1. CF2Sc2, sheet: HSE theoretical widest DOS gap near the Fermi level EF 1.885 eV, theoretical gap between the highest occupied and lowest unoccupied levels 1.885 eV
2. CdS6Se2Zn7 in No. 156, neutral S-on-Se antisite defect (S(Se)) (site 2 of 2), 48-atom host supercell: DD-r²SCANH theoretical widest DOS gap near the Fermi level EF 3.043 eV, theoretical gap between the highest occupied and lowest unoccupied levels 3.043 eV
3. B3N2As in R32, O substituting for N (site 2 of 2), 6.25% O: HSE06+D3(BJ) theoretical widest DOS gap near the Fermi level EF 1.642 eV, theoretical gap between the highest occupied and lowest unoccupied levels 0.000 eV
4. β-InSe: B1WC theoretical widest DOS gap near the Fermi level EF 1.240 eV, theoretical gap between the highest occupied and lowest unoccupied levels 1.240 eV [expt.: band gap 1.28 eV]
5. C2Ge3Si3Sn2 in No. 5, Pb dopant on a Sn site (Pb(Sn)), on 1 of 6 sublattice sites: HSE theoretical widest DOS gap near the Fermi level EF 0.512 eV, theoretical gap between the highest occupied and lowest unoccupied levels 0.512 eV
6. AlGa2Li3O6 in No. 12, neutral Ga-on-Li antisite defect (Ga(Li)) (site 2 of 2), 36-atom host supercell: evGW0@r²SCAN theoretical widest DOS gap near the Fermi level EF 3.821 eV, theoretical gap between the highest occupied and lowest unoccupied levels 3.635 eV
7. ordered Cd0.5Hg0.5S in No. 122, neutral Cu at an interstitial site (Cu(i)), 32-atom host supercell: HSE theoretical widest DOS gap near the Fermi level EF 1.304 eV, theoretical gap between the highest occupied and lowest unoccupied levels 0.000 eV
8. Al2In5P7 in No. 1, Mg dopant on an In site (Mg(In)) (site 3 of 5), on 1 of 10 sublattice sites: TASK theoretical widest DOS gap near the Fermi level EF 2.462 eV, theoretical gap between the highest occupied and lowest unoccupied levels 0.000 eV
9. Mg2Cd2Se3Te in Cm, neutral Cd vacancy (next to 2 Se and 2 Te), 32-atom cell: HISS+SOC theoretical widest DOS gap near the Fermi level EF 2.119 eV, theoretical gap between the highest occupied and lowest unoccupied levels 2.119 eV
10. Ca3RuO6 in R-3, F substituting for O (site 2 of 2), 1 in 24: r²SCAN0 (remark: doubtful: the cells may be in different spin or electronic states, so their differences needn't come from the stated change) theoretical widest DOS gap near the Fermi level EF 2.011 eV, theoretical gap between the highest occupied and lowest unoccupied levels 2.011 eV, maximum site-projected spin moment 1.756 μB
11. RbLi2SbBr6 in R-3, Sn substituting for Sb, 1 in 4: HISS theoretical widest DOS gap near the Fermi level EF 2.036 eV, theoretical gap between the highest occupied and lowest unoccupied levels 1.007 eV, total spin moment ms of the cell 1 μB, maximum site-projected spin moment 0.292 μB
12. CaV2O5 in P21/m, Sc substituting for Ca, 1 in 4: HSE theoretical widest DOS gap near the Fermi level EF 2.184 eV, theoretical gap between the highest occupied and lowest unoccupied levels 0.000 eV
13. Ba2Se3Zn in No. 62, neutral Se self-interstitial (Se(i)), 48-atom host supercell: HSE theoretical widest DOS gap near the Fermi level EF 1.966 eV, theoretical gap between the highest occupied and lowest unoccupied levels 1.966 eV
14. MoSTe in Pnma, Sb substituting for S, 1 in 8: r²SCAN+D3(BJ) theoretical widest DOS gap near the Fermi level EF 0.824 eV, theoretical gap between the highest occupied and lowest unoccupied levels 0.000 eV
15. RbGaH2 in Pnma, Cs substituting for Rb, 1 in 16: TASK theoretical widest DOS gap near the Fermi level EF 2.461 eV, theoretical gap between the highest occupied and lowest unoccupied levels 2.461 eV
16. β-P2Zn, Au dopant on a Zn site (Au(Zn)) (site 2 of 2), on 1 of 16 sublattice sites: GGA-PBEsol theoretical widest DOS gap near the Fermi level EF 0.670 eV, theoretical gap between the highest occupied and lowest unoccupied levels 0.000 eV [expt.: undoped P2Zn (beta, monoclinic, P21/c): band gap 1.6 eV (exciton optical spectroscopy)]
17. Ga2Te5 in No. 87: DSH theoretical widest DOS gap near the Fermi level EF 1.674 eV, theoretical gap between the highest occupied and lowest unoccupied levels 1.674 eV [expt.: Ga2Te5 (I4/m): smallest direct gap 1.36 eV (film, optical absorption corrected for scattering)]
18. BaSr3Zr4O12 in Pm: GGA-PBEsol theoretical widest DOS gap near the Fermi level EF 3.599 eV, theoretical gap between the highest occupied and lowest unoccupied levels 3.599 eV
19. HfO6SnSr2 in No. 14: HSE theoretical widest DOS gap near the Fermi level EF 5.961 eV, theoretical gap between the highest occupied and lowest unoccupied levels 5.961 eV
20. AlGa6InN8 in No. 156: HSE theoretical widest DOS gap near the Fermi level EF 2.097 eV, theoretical gap between the highest occupied and lowest unoccupied levels 2.097 eV
21. InGaAl3P5 in P1, Ge substituting for Al (site 2 of 3), 1 in 12: r²SCAN theoretical widest DOS gap near the Fermi level EF 1.584 eV, theoretical gap between the highest occupied and lowest unoccupied levels 0.000 eV
22. Cu2FeSe4Si in No. 42, Ga dopant on a Si site (Ga(Si)), on 1 of 4 sublattice sites: HSE theoretical widest DOS gap near the Fermi level EF 0.597 eV, theoretical gap between the highest occupied and lowest unoccupied levels 0.597 eV, total spin moment ms of the cell 1 μB, maximum site-projected spin moment 3.741 μB
23. Cd2HgTe3 in No. 115, neutral Te vacancy (V(Te)) (site 2 of 3), 24-atom host supercell: HSE theoretical widest DOS gap near the Fermi level EF 1.489 eV, theoretical gap between the highest occupied and lowest unoccupied levels 1.489 eV
24. O3ScY in No. 62, Te dopant on a Sc site (Te(Sc)), on 1 of 8 sublattice sites: HSE (remark: doubtful: the cell may not be fully relaxed) theoretical widest DOS gap near the Fermi level EF 1.622 eV, theoretical gap between the highest occupied and lowest unoccupied levels 1.259 eV, maximum site-projected spin moment 0.212 μB [expt.: O3ScY (amorphous): band gap 6.0 eV (film)]
25. ZnSiO3 in Ibam, Nb substituting for Zn, 25% Nb: HSE theoretical widest DOS gap near the Fermi level EF 3.806 eV, theoretical gap between the highest occupied and lowest unoccupied levels 0.702 eV, total spin moment ms of the cell 3 μB, maximum site-projected spin moment 2.025 μB
26. GaInS3 in No. 169, Ge dopant on a Ga site (Ge(Ga)), on 1 of 6 sublattice sites: r²SCAN+rVV10+SOC theoretical widest DOS gap near the Fermi level EF 1.842 eV, theoretical gap between the highest occupied and lowest unoccupied levels 0.000 eV [expt.: undoped GaInS3 (P61): band gap 2.73 eV (imaging spectroscopic ellipsometry)]
27. 8H-SZn, Re dopant on a Zn site (Re(Zn)) (site 2 of 4), on 1 of 24 sublattice sites: r²SCAN theoretical widest DOS gap near the Fermi level EF 0.935 eV, theoretical gap between the highest occupied and lowest unoccupied levels 0.554 eV [expt.: undoped SZn (8H, P63mc): band gap 3.83 eV]
28. InGa3Al3P7 in R3m, neutral Al vacancy (site 2 of 3), 42-atom cell: DFT-LDA (remark: doubtful: the moment doesn't fit the electron count, so bands are partly filled on this k-mesh) theoretical widest DOS gap near the Fermi level EF 0.741 eV, theoretical gap between the highest occupied and lowest unoccupied levels 0.000 eV
29. KNaGdTaO5 in P4/nmm, Cl substituting for O (6-fold site), 1 in 20: HSE theoretical widest DOS gap near the Fermi level EF 2.475 eV, theoretical gap between the highest occupied and lowest unoccupied levels 1.760 eV, total spin moment ms of the cell 27 μB, maximum site-projected spin moment 6.953 μB
30. BiInO3 in No. 161: SOGGA theoretical widest DOS gap near the Fermi level EF 3.055 eV, theoretical gap between the highest occupied and lowest unoccupied levels 3.055 eV
31. Cl2N3S2V in No. 2, P dopant on a N site (P(N)) (next to 1 S and 1 V), doped with 8.33% phosphorus: r²SCAN+D3(BJ) theoretical widest DOS gap near the Fermi level EF 0.411 eV, theoretical gap between the highest occupied and lowest unoccupied levels 0.411 eV
32. GeSi3 in P3m1: HSE theoretical widest DOS gap near the Fermi level EF 0.957 eV, theoretical gap between the highest occupied and lowest unoccupied levels 0.957 eV